AuPt7 in Fm-3m, cubic was studied in r2SCAN meta-GGA, where its bulk modulus K equals 256 GPa.

Within HSEsol, Ga16Pb7Se16Te16Zn in P1, triclinic is found to have a volume of 29 Å3/atom.

Within r2SCAN+rVV10, GaNi2Y in Pnma, orthorhombic is found to have a shear modulus of 38 GPa and an elastic modulus (E) of 104 GPa.

The (150) surface of Hf2NZn in Cmcm, orthorhombic was studied in RPBE, where its hydrogen adsorption energy calculated with the RPBE functional equals -0.58 eV, its sulfur adsorption energy calculated with the RPBE functional equals -3.21 eV and its ΔE_H* − ΔE_S* (RPBE) equals 2.63 eV.

BiGaIn2S6 in P2_1/m, monoclinic was studied in HSE06 hybrid DFT, where its calculated smallest direct band-gap energy Eg,dir equals 2.76 eV and its calculated Eg^SOC equals 2.33 eV.

Ni2Sn2Th in P4/nmm, tetragonal was studied in r2SCAN meta-GGA, where its magnetization M equals 0.0 μB/atom.

Within r2SCAN meta-GGA, α-Hf is found to have a calculated VBM–CBM gap of 0.0 eV. When it is measured, the band gap is 0 eV (a metal, no gap).

Ti3WMo2B4 in Amm2 was studied in r2SCAN meta-GGA, where its volume equals 11 Å3/atom.

monoclinic AlNbO4 in C2/m, monoclinic was studied in r2SCAN meta-GGA, where its calculated VBM–CBM gap equals 3.5 eV.

HfN2Ti in R-3m, rhombohedral was studied in r2SCAN meta-GGA, where its E_f equals -1.9 eV atom⁻¹.

Within r2SCAN meta-GGA, MgS3Y2 in P-3m1, trigonal is found to have a magnetization M of 0.0 μB/atom.

Within r2SCAN meta-GGA, the (111) surface of Ni (slab: large) is found to have a H adsorption energy (r2SCAN) of -0.51 eV, an adsorption energy of CO calculated with the r²SCAN functional of -1.762 eV and a r2SCAN adsorption energy of H relative to that of CO of 1.26 eV.